Simulation summary

Q: What does r2SCAN+U give for Rb2CeCoO4 (space group I-4)?
A: The Néel temperature TN is 2.6 K, the T_ord (mean field) is 4.0 K, the Weiss temperature is -8.1 K, the bandwidth of the spin-wave dispersion is 1.0 meV, the maximum magnon velocity is 0.63 km/s and the slowest spin-wave velocity vsw is 0.28 km/s.

Task: estimate the r2SCAN+U result for Sr2CoTeO6 (space group P-1, No. 2).
Answer: Néel temperature TN 24 K, T_ord (mean field) 41 K, Weiss temperature -87 K, bandwidth of the spin-wave dispersion 12 meV, maximum magnon velocity 7.0 km/s and slowest spin-wave velocity vsw 1.9 km/s
When Sr2CoTeO6 (P21/c) is measured, the Néel temperature is 15 K (on a powder).